Simulation summary

According to r²SCAN, hafnium zirconium titanium nitride (Hf2ZrTiN4) [R-3m, no. 166] has a volume of 11.2 Å³/atom.
According to PET-OMat-S (machine-learned potential), HfTiNbSn [P4mm] has a volume of 19.7 Å³/atom.
According to r2SCAN+rVV10, Sc6NiZn5 intermetallic [Cmmm, no. 65] has a volume of 17.8 Å³/atom.
At the r²SCAN level, MnNi5 intermetallic [P-62m, no. 189] shows a volume of 11.0 Å³/atom.
According to r²SCAN, CaNbO3 [R3c] has a volume of 12.4 Å³/atom.
When KBr (Fm-3m) is measured, the volume is 35.69 Å³/atom (diffraction). At the SCAN level, rock-salt KBr [Fm-3m] shows a volume of 35.5 Å³/atom.
At the PET-MAD-S 1.6 (machine-learned potential) level, AgInSn3 intermetallic [C2/m, no. 12] shows a volume of 26.1 Å³/atom.
According to PET-OMAD-S (machine-learned potential), BaV2O6 [C2/m] has a volume of 17.9 Å³/atom.
At the SevenNet-l3i5 (machine-learned potential) level, Fe2Pt3 [Fdd2] shows a volume of 14.2 Å³/atom.
According to r²SCAN, CoPtCuAl5 intermetallic [P4mm, no. 99] has a volume of 13.8 Å³/atom.
At the r²SCAN level, tetragonal OsCoSr2O6 shows a volume of 12.1 Å³/atom.
As measured, SrI2 (Pbca) has a volume of 41.45 Å³/atom (diffraction). At the r2SCAN+D3(BJ) level, strontium iodide (SrI2) [R-3m, no. 166] shows a volume of 45.8 Å³/atom.
According to HSE06, ZnMgSSe [Pm, no. 6] has a volume of 22.9 Å³/atom.
Measurements on Ag (P63/mmc) find a volume of 17.81 Å³/atom (diffraction). According to r²SCAN, hcp Ag has a volume of 17.4 Å³/atom.
According to PET-OMat-S (machine-learned potential), DyAgTe2 [P-421m] has a volume of 29.8 Å³/atom.
According to r²SCAN, K2SiAsP [Ima2, no. 46] has a volume of 28.4 Å³/atom.
According to MACE-MPA-0 (machine-learned potential), Ti2AgAu3Ga2 [P4mm] has a volume of 17.1 Å³/atom.
According to r²SCAN, indium aluminum gallium nitride (In2Al3GaN6) [Pm, no. 6] has a volume of 12.1 Å³/atom.
At the r2SCAN+rVV10 level, La3YPtCu3 intermetallic [Pmm2, no. 25] shows a volume of 23.9 Å³/atom.
According to PBEsol, Ag4Cu3Ni2 intermetallic [C2/m, no. 12] has a volume of 13.5 Å³/atom.
According to PET-OMat-S (machine-learned potential), gold indium antimonide (Au4In3Sb) [Cm, no. 8] has a volume of 22.6 Å³/atom.
According to SevenNet-l3i5 (machine-learned potential), ZnTiLa2As2O2 [P-4m2, no. 115] has a volume of 19.5 Å³/atom.
At the rev-vdW-DF2 level, PtZrS3Se [P3m1, no. 156] (remark: doubtful: it relaxed to a cell whose proportions differ from the given one's by over 8%) shows a volume of 21.3 Å³/atom.
According to PBEsol, Sc2TiRh3 intermetallic [P4/mmm, no. 123] has a volume of 15.6 Å³/atom.